Simulation summary

compound	symmetry	case	functional	remark	result	lab value
alpha-quartz SiO2	P3221	-1% biaxial strain in the (0001) plane	PBE	-	energy relative to the unstrained cell 0.991 meV/atom; mean in-plane stress, positive in tension -0.797 GPa	-
4H-SiC	P63mc	-	HSE06@PBE	-	calculated band gap 3.18 eV	band gap 3.27 eV (4-layer polytype, optical)
CGe₂PbSi₂	Imm2	-	r2SCAN	-	density of states within about 0.2 eV of the Fermi level 0.363 states/eV per atom	-
AlN₆Sc₅	Cm	-	PET-OMAD-S (machine-learned potential)	-	bulk modulus 166 GPa	-
ferroelectric LiNbO3	R3c	-1.5% biaxial strain in the (0001) plane	PBEsol	-	calculated band gap 3.26 eV	unstrained LiNbO3 (R3c): band gap 4.19 eV (ultraviolet reflectivity)
AlHfN₃Ti₃	P3̄m1	+3.6% uniaxial deformation along [0001], cell otherwise fixed	PBE	-	calculated band gap 0.00 eV	-
NiAs-type CrSb	P6₃/mmc	+2% uniaxial deformation along [112̄0], cell otherwise fixed	r2SCAN	-	magnetic moment 1.55 μB/atom	-
ordered WS₀.₇₅Se₁.₂₅	P3m1	(0001) biaxial strain, ε = -2%	r²SCAN+D3(BJ)	-	lattice constant a 3.183 Å; lattice constant c 25.87 Å; density 8.973 g/cm³; mean distance to the nearest neighbour 2.467 Å; shortest distance from S to its first shell of neighbours 2.401 Å; longest distance from S to its first shell of neighbours 2.408 Å	-
O₈SiZr₃	Pmmm	-	r2SCAN	-	volume 10.3 Å³/atom	-
Au₂In	Amm2	(001) biaxial strain, ε = -3%	PBE	-	density of states within about 0.2 eV of the Fermi level 0.275 states/eV per atom; mean in-plane stress, positive in tension -2.703 GPa	-
IrNb	P4/mmm	-	PBE	-	resistivity times mean free path, ρλ (in the basal plane) 5.781 10⁻¹⁶ Ω m²; resistivity times mean free path, ρλ (along c) 6.293 10⁻¹⁶ Ω m²	-
monoclinic TiO	C2/m	-3% biaxial strain in the (001) plane	PBE	-	volume 10.5 Å³/atom	unstrained TiO (C2/m): volume 10.80 Å³/atom (diffraction)
CrIr₃	Pm3̄m	-	PBEsol	without LO-TO splitting	highest zone-center phonon 188 cm-1	-
cubic PbTiO3	Pm-3m	-	PW91	-	calculated smallest direct gap 1.639 eV	-
HLiS	Pmc2₁	-3% [010] uniaxial strain	HSE06@PBE	-	calculated smallest direct gap 4.601 eV	-
Bi₂Ni₃Sn₂	C2/m	(001) biaxial strain, ε = -0.75%	PBEsol	-	volume 18.8 Å³/atom	-
ordered Sn₀.₅Ge₀.₂₅Si₀.₂₅	Pmm2	(001) biaxial strain, ε = +1%	LDA	-	energy relative to the unstrained cell 1.571 meV/atom; mean in-plane stress, positive in tension 0.917 GPa	-
ScInO2Se	P2/m	-	mBJ	-	calculated band gap 0.59 eV	-
Au2CuSn3	C2/m	+1% uniaxial strain along [010]	PBEsol	-	volume 21.1 Å³/atom	-
eta-Cu₂In	P6₃/mmc	-	MS2	-	density of states within about 0.2 eV of the Fermi level 0.178 states/eV per atom	-
HfZrTi2O8	Cm	-3% uniaxial strain along [010], other dimensions held	PBEsol	without LO-TO splitting	highest zone-center phonon 868 cm-1	-
O₂Ti-II	-	-	LDA	doubtful	electron effective mass 1.92 m_e	O2Ti (anatase, I41/amd): electron mass 1 m_e (smallest effective mass, slightly oxygen-deficient)
Co₂MgO₃	P3m1	-	PBE	not the ground state; doubtful	elastic constant C11 169.4 GPa; elastic constant C12 97.82 GPa; Poisson's ratio (Hill average) 0.396; longitudinal speed of sound in a polycrystal 5.922 km/s	-
GeMgN₂	P3m1	-	PBEsol	doubtful	shortest distance from N to its first shell of neighbours 1.774 Å	-
Ga₂La	P6/mmm	(0001) biaxial strain, ε_∥ = +1.5%, ε_⊥ = 0	PET-OMat-S (machine-learned potential)	without LO-TO splitting	highest zone-center phonon 218 cm-1	-
wurtzite InSb	-	(0001) biaxial strain, ε = -0.5%	PET-OMAD-S+D3(BJ) (machine-learned potential)	-	volume 33.1 Å³/atom	unstrained InSb (F-43m): volume 34.12 Å³/atom (diffraction)
C₆Ta₃V₇	P6̄2m	-	PBEsol	-	density of states within about 0.4 eV of the Fermi level 0.571 states/eV per atom	-
S₄SnV	Cmmm	-	SCAN	-	magnetic moment 0.18 μB/atom	-
SnGe	F-43m	-	revTPSS	-	shear modulus (Hill average) 29.62 GPa; Young's modulus (Hill average) 74.58 GPa; elastic constant C11 80.17 GPa; elastic constant C12 37.26 GPa; elastic constant C44 36.77 GPa	-
GaGe₂SbTe₅	P3m1	(0001) biaxial strain, ε_∥ = -4.5%, ε_⊥ = 0	PBE	doubtful	density of states within about 0.2 eV of the Fermi level 0.338 states/eV per atom	-
Mo2S3Te	P-3m1	P3m1 order with 5% unlike pairs	PBE	doubtful: it includes the strain energy of another functional's geometry	formation energy -0.67 eV/atom	-
AsB₂Sb	P4̄m2	at the lattice parameters of B₂SbP	PBEsol	-	bulk modulus 167 GPa	-